DFT results

According to GGA-PBEsol, Al2B3N5 (R3m) (+1.5% uniaxial strain along [0001]) has an electron band mass of 0.45 m_e.
According to rVV10, monoclinic CdSn5S6 (Pm, monoclinic) ((010) biaxial strain, ε = -1.5%) has an average volume per atom of 24.6 Å³ per atom.
At the PET-MAD-S 1.6 (machine-learned potential) level, monoclinic NbMo2Si6 (C2/m, monoclinic) shows an enthalpy of formation of -0.45 eV/atom.
According to rev-vdW-DF2, cubic MoCo2 (Fd-3m, cubic) (+2.4% (001) biaxial strain, out-of-plane dimension fixed) has an electronic density of states near the Fermi level (within about 0.2 eV) of 1.672 states/eV per atom, a spin polarization P close to the Fermi level of -28.78 % and a maximum site-projected spin moment of 0.736 μ_B.
According to r²SCAN, orthorhombic NaLiTa2O6 (Cmmm, orthorhombic) has an electron band mass of 0.45 m_e.
According to AM05, monoclinic ordered In0.625Ga0.375Se (C2, monoclinic) has an enthalpy of formation of -0.45 eV/atom.
According to WC, WC-type molybdenum mononitride has an electronic density of states near the Fermi level (within about 0.2 eV) of 0.559 states/eV per atom and a mean Fermi velocity ⟨vF⟩ of 6.143 10⁵ m/s.
According to GGA-PBEsol, trigonal InNiPdSn (P3m1, trigonal) has an average volume per atom of 19.6 Å³ per atom.
According to LDA, trigonal VSnTe4 (P3m1, trigonal) (↑↓↑↓ spin stacking of (10-10) planes) (remark: doubtful: it includes the strain energy of another functional's geometry) has an energy relative to the ferromagnetically initialized configuration of 65.40 meV per V atom.
At the GFN1-xTB (tight binding) level, cubic InN (indium(III) nitride) (F-43m, cubic) shows an average volume per atom of 17.4 Å³ per atom. Measurements on InN (P63mc) find a volume of 15.39 Å³/atom (diffraction).
According to GGA-PBEsol, tetragonal ordered Ge0.25Si0.75 (P-4m2, tetragonal) ((001) biaxial strain, ε = -1.5%) (remark: doubtful: the gap is so narrow that the bands may be crossed or inverted) has a theoretical E_gap of 0.07 eV.
According to LDA, monoclinic SbTaS4 (Cm, monoclinic) (at p = 3 GPa) has an average volume per atom of 19.4 Å³ per atom.
At the GFN1-xTB (tight binding) level, cubic Si4Ge3C (P-43m, cubic) ((111) biaxial strain, ε = +1%) shows an electronic density of states near the Fermi level (within about 0.2 eV) of 0.124 states/eV per atom, an E_strained − E_unstrained of 2.319 meV/atom and a direction-averaged in-plane stress σip (positive for tension) of 1.899 GPa.
At the r²SCAN level, monoclinic Cd4SSeTe2 (Pm, monoclinic) (remark: doubtful: it includes the strain energy of another functional's geometry) shows an enthalpy of formation of -0.63 eV/atom.
At the GGA-PBEsol level, Mg3ZnSe4 (C2/m) shows a Debye characteristic temperature from elastic data of 363.9 K.
According to GGA-PBE, cubic chromium mononitride (remark: not the ground state; doubtful) has an average volume per atom of 8.9 Å³ per atom. In the lab, it shows a volume of 8.92 Å³/atom (diffraction).